DFT-PBE run on tetragonal Mn2PdZn intermetallic (P4/mmm), +1% (001) biaxial strain finished: density of states N(E) averaged over approximately EF ± 0.4 eV = 0.809 states/eV per atom, largest atomic spin magnetic moment = 3.665 Bohr magnetons, elastic strain energy = 0.433 meV per atom, direction-averaged in-plane stress σip (positive for tension) = 0.411 GPa
PBE+D3(BJ) run on Ag11CuSn4 (Fmm2) finished: density of states N(E) averaged over approximately EF ± 0.4 eV = 0.253 states/eV per atom
LAK run on monoclinic molybdenum carbide (Mo6C5) (C2/m) finished: density of states N(E) averaged over approximately EF ± 0.4 eV = 0.582 states/eV per atom
PBE+SOC run on cubic Nb1 S1 Te1 (F-43m) finished: density of states N(E) averaged over approximately EF ± 0.4 eV = 0.661 states/eV per atom
DFT (r2SCAN) run on Hf3NbO8 (P-4m2) (remark: doubtful) finished: density of states N(E) averaged over approximately EF ± 0.4 eV = 0.260 states/eV per atom
optB88-vdW run on hexagonal Ir11Ni intermetallic (P-6m2) finished: density of states N(E) averaged over approximately EF ± 0.4 eV = 1.315 states/eV per atom
DFT (r2SCAN) run on ZrVP (Pnma), -1% biaxial strain in the (100) plane finished: density of states N(E) averaged over approximately EF ± 0.4 eV = 0.452 states/eV per atom, elastic strain energy = 3.457 meV per atom, direction-averaged in-plane stress σip (positive for tension) = -3.503 GPa
DFT (r2SCAN) run on orthorhombic ordered PdGe0.25Si0.75 (Cmc21) finished: density of states N(E) averaged over approximately EF ± 0.4 eV = 0.254 states/eV per atom
DFT-PBEsol run on NbCoAl2 (P4/mmm), spins alternating (100) planes finished: density of states N(E) averaged over approximately EF ± 0.4 eV = 0.800 states/eV per atom, largest atomic spin magnetic moment = 0.393 Bohr magnetons, energy difference ΔE relative to the calculation started from ferromagnetic (FM) order = 0.69 meV per Co atom
MS2 run on Ru2Ni3Zn (P4/mmm) finished: density of states N(E) averaged over approximately EF ± 0.4 eV = 0.953 states/eV per atom
DFT (r2SCAN) run on hexagonal tantalum vanadium tungsten carbide (TaV4WC6) (P-6), -0.8% (0001) biaxial strain finished: density of states N(E) averaged over approximately EF ± 0.4 eV = 0.821 states/eV per atom, elastic strain energy = 2.593 meV per atom, direction-averaged in-plane stress σip (positive for tension) = -5.152 GPa
DFT (r2SCAN) run on orthorhombic Ge1 Si1 W1 (Amm2), ε_[010] = +2%, uniaxial (remark: doubtful) finished: density of states N(E) averaged over approximately EF ± 0.4 eV = 0.142 states/eV per atom
DFT-PBEsol run on orthorhombic rhodium iridium oxide (RhIrO4) (Pmn21) finished: density of states N(E) averaged over approximately EF ± 0.4 eV = 0.509 states/eV per atom
DFT-PBE run on monoclinic C5 Ge1 Si4 Sn2 (Pm), uniaxial strain ∥ [100]: +1%, transverse dimensions constant finished: density of states N(E) averaged over approximately EF ± 0.4 eV = 0.089 states/eV per atom, elastic strain energy = 1.231 meV per atom, applied uniaxial stress (σ > 0 for tension) = 2.895 GPa
DFT-PBEsol run on MoSn3S7Te (R3m) finished: density of states N(E) averaged over approximately EF ± 0.4 eV = 0.513 states/eV per atom
RPBE run on monoclinic Mn2 Pb3 Rh2 Sb1 (Pm) finished: density of states N(E) averaged over approximately EF ± 0.4 eV = 0.562 states/eV per atom, largest atomic spin magnetic moment = 3.577 Bohr magnetons
DFT-PBEsol run on hexagonal LaNi2Zn intermetallic (P63/mmc), ε_biax = +2.4% in the (0001) plane, all other strains zero finished: density of states N(E) averaged over approximately EF ± 0.4 eV = 0.656 states/eV per atom, elastic strain energy = 12.87 meV per atom, direction-averaged in-plane stress σip (positive for tension) = 5.416 GPa
SCAN run on orthorhombic LuVIn intermetallic (Fmm2) finished: density of states N(E) averaged over approximately EF ± 0.4 eV = 0.519 states/eV per atom, largest atomic spin magnetic moment = 2.585 Bohr magnetons
DFT-PBEsol run on tetragonal Ru5Cu2Al7 intermetallic (P4/mmm), +0.8% (001) biaxial strain (remark: doubtful: the average over energy may be far from the value at the Fermi level itself, and can even change the other way) finished: density of states N(E) averaged over approximately EF ± 0.4 eV = 0.481 states/eV per atom
WC run on paramelaconite (Cu4O3), -4.5% (001) biaxial strain finished: density of states N(E) averaged over approximately EF ± 0.4 eV = 0.476 states/eV per atom, spin polarization near the Fermi level = 4.22 %, largest atomic spin magnetic moment = 0.180 Bohr magnetons; vs observed: unstrained Cu4O3 (I41/amd): ordered moment = 0.46 μB (single crystal, for Cu, single-crystal neutron diffraction)
WC run on YFe2 (P63/mmc), spins ferromagnetic finished: density of states N(E) averaged over approximately EF ± 0.4 eV = 1.079 states/eV per atom, spin polarization near the Fermi level = -14.91 %, largest atomic spin magnetic moment = 1.697 Bohr magnetons; vs observed: YFe2 (MgCu2 type, Fd-3m): ordered moment = 1.77 μB (for Fe)
revPBE run on hexagonal N6 Nb2 Ta2 Ti1 W1 (P-6) finished: density of states N(E) averaged over approximately EF ± 0.4 eV = 0.141 states/eV per atom
rev-vdW-DF2 run on PbSi2C2Sn (P3m1), -3.6% uniaxial strain along [0001] finished: density of states N(E) averaged over approximately EF ± 0.4 eV = 0.262 states/eV per atom, applied uniaxial stress (σ > 0 for tension) = -4.906 GPa
AM05 run on monoclinic platinum cobalt nickel silicide (PtCoNi2Si8) (Cm) finished: density of states N(E) averaged over approximately EF ± 0.4 eV = 0.196 states/eV per atom